Simulation summary

formula & space group & system & theory & remark & result & experiment \\
\hline
PbSnW$_{6}$ & F4$_{1}$32, #210 & 2/2 superlattice & r2SCAN & - & density 17.40 g/cm³; mean distance to the nearest neighbour 2.650 Å; lattice constant a 10.29 Å; mean distance from Sn to its 12 nearest neighbours 2.854 Å; mean distance from Pb to its 12 nearest neighbours 2.901 Å & - \\
BiNbO$_{4}$ & P2/c, #13 & - & r2SCAN & - & volume 13.2 Å³/atom & BiNbO4 (P-1): volume 13.55 Å³/atom (diffraction) \\
AuLaO$_{2}$ & P2/c, #13 & - & r2SCAN & - & formation energy -2.39 eV/atom & - \\
HfNNb$_{2}$ & P4/nmm, #129 & - & PET-OMAD-S (machine-learned potential) & - & shear modulus (Hill average) 56.03 GPa; Young's modulus (Hill average) 152.4 GPa; elastic constant C11 267.4 GPa; elastic constant C12 146.1 GPa; elastic constant C13 137.9 GPa; elastic constant C33 254.8 GPa & - \\
Ag$_{2}$Ga & Cmcm, #63 & - & PBEsol & - & density of states within about 0.4 eV of the Fermi level 0.281 states/eV per atom & - \\
Ni$_{2}$Se$_{6}$Te & P$\bar{3}$1m, #162 & - & PBEsol & - & computed band gap 0.00 eV & - \\
Al$_{2}$Ca$_{2}$Ga$_{2}$GeSn & Cmmm, #65 & 1/1 superlattice & r2SCAN & - & density 4.592 g/cm³; mean distance to the nearest neighbour 3.043 Å; lattice constant a 8.916 Å; lattice constant b 8.958 Å; lattice constant c 4.210 Å; mean distance from Ga to its 12 nearest neighbours 3.100 Å & - \\
Fe$_{4}$GeMn$_{2}$Si & P4/mmm, #123 & 1/1 superlattice & PET-OMat-S (machine-learned potential) & - & formation energy -0.20 eV/atom & - \\
CoNiFe2 & Imm2 & - & LDA & - & density of states within about 0.4 eV of the Fermi level 1.465 states/eV per atom; spin polarisation near the Fermi level 4.94 %; largest spin moment on one atom 2.009 μB & - \\
Hf2IrPdSi2 & P21/c & 2 + 2 superlattice & r2SCAN & - & mean distance from Pd to its 12 nearest neighbours 2.817 Å; mean distance from Ir to its 12 nearest neighbours 2.803 Å & - \\
B$_{2}$CrV & Amm2, #38 & 3/3 superlattice & r2SCAN & - & formation energy -0.65 eV/atom & - \\
TiSnS4 & I-4 & 1 + 1 superlattice & PBEsol & - & mean electron effective mass 0.65 m_e & - \\
AgAu$_{8}$PdSr$_{2}$ & P$\bar{6}$m2, #187 & 1/1 superlattice & PBEsol & doubtful & density of states within about 0.4 eV of the Fermi level 0.297 states/eV per atom & - \\
Cl$_{6}$HfTi & P$\bar{3}$1m, #162 & - & rev-vdW-DF2 & - & volume 24.6 Å³/atom & - \\
Al$_{2}$MgY$_{3}$ & P4/mmm, #123 & - & LDA & doubtful: it includes the strain energy of another functional's geometry & formation energy -0.34 eV/atom & - \\
BiClSe & P6$_{3}$mc, #186 & - & PET-OMat-S+D3(BJ) (machine-learned potential) & - & volume 29.6 Å³/atom & - \\
C$_{2}$Mg$_{2}$Mo$_{2}$TiZr & P3m1, #156 & 2/2 superlattice & PET-OMat-S (machine-learned potential) & - & volume 15.6 Å³/atom & - \\
B$_{3}$C$_{2}$Gd$_{2}$ & Cmmm, #65 & - & HISS & - & density of states within about 0.4 eV of the Fermi level 0.190 states/eV per atom; spin polarisation near the Fermi level 13.48 %; largest spin moment on one atom 6.993 μB & - \\
AgAuPt$_{6}$ & P4/mmm, #123 & 1/1 superlattice & LDA & - & computed band gap 0.00 eV & - \\
Cd$_{2}$CoCu$_{3}$Mg$_{2}$ & P4mm, #99 & 1/1 superlattice & PBEsol & - & formation energy 0.07 eV/atom & - \\
CsLaS$_{2}$ & R$\bar{3}$m, #166 & - & HSE06 & - & computed band gap 3.32 eV & - \\
GeSSe & Pmmn, #59 & 4/4 superlattice & r2SCAN+D3(BJ) & doubtful & hole mass (harmonic mean over directions) 0.772 m_e & - \\
MnPd$_{2}$Si & Cmcm, #63 & - & PBEsol & - & formation energy -0.46 eV/atom & - \\
B$_{3}$NbTa & Amm2, #38 & 1/1 superlattice & PET-OMat-S (machine-learned potential) & - & volume 10.1 Å³/atom & - \\